Task: estimate the r²SCAN, Reuss's bound at 300 K result for B2 V3 (space group P4/mbm).
Answer: Reuss bulk modulus KR at 300 K (r2SCAN) 260.6 GPa

Task: estimate the r²SCAN, Reuss's bound at 300 K result for As2 Ca1 Ni2 Zr1 (space group P-3m1).
Answer: Reuss bulk modulus KR at 300 K (r2SCAN) 98.8 GPa

Q: What does r²SCAN, Reuss's bound at 300 K give for ScV6Ge6 (space group P6/mmm)?
A: The Reuss bulk modulus KR at 300 K (r2SCAN) is 145.8 GPa.

Task: estimate the r²SCAN, Reuss's bound at 300 K result for Pt1 Si3 Sr1 (space group I4mm).
Answer: Reuss bulk modulus KR at 300 K (r2SCAN) 100.6 GPa

Task: estimate the r²SCAN, Reuss's bound at 300 K result for PbMg7Sc16O32 (space group P-43m).
Answer: Reuss bulk modulus KR at 300 K (r2SCAN) 147.6 GPa

Q: What does r²SCAN, Reuss's bound at 300 K give for ScAlO3 perovskite (space group Pnma)?
A: The Reuss bulk modulus KR at 300 K (r2SCAN) is 216.2 GPa.
As measured, it has a bulk modulus of 218 GPa (orthorhombic perovskite, 298 K).

Task: estimate the r²SCAN, Reuss's bound at 300 K result for ZrZnGa2 (space group P4/mmm).
Answer: Reuss bulk modulus KR at 300 K (r2SCAN) 106.1 GPa

Task: estimate the r²SCAN, Reuss's bound at 300 K result for C2 Ta1 Zr1 (space group R-3m).
Answer: Reuss bulk modulus KR at 300 K (r2SCAN) 274.7 GPa

Q: What does r²SCAN, Reuss's bound at 300 K give for scheelite-type SrMoO4?
A: The Reuss bulk modulus KR at 300 K (r2SCAN) is 68.6 GPa.
When it is measured, the bulk modulus is 71 GPa (scheelite, powder, 300 K, high-pressure x-ray diffraction).

Task: estimate the r²SCAN, Reuss's bound at 300 K result for N1 Ti2 Zr1 (space group Cmmm).
Answer: Reuss bulk modulus KR at 300 K (r2SCAN) 143.9 GPa

Task: estimate the r²SCAN, Reuss's bound at 300 K result for B2 Mo2 Ni1 (space group Immm).
Answer: Reuss bulk modulus KR at 300 K (r2SCAN) 304.0 GPa

Q: What does r²SCAN, Reuss's bound at 300 K give for Ba3 Nb2 O9 Zn1 (space group P-3m1)?
A: The Reuss bulk modulus KR at 300 K (r2SCAN) is 140.2 GPa.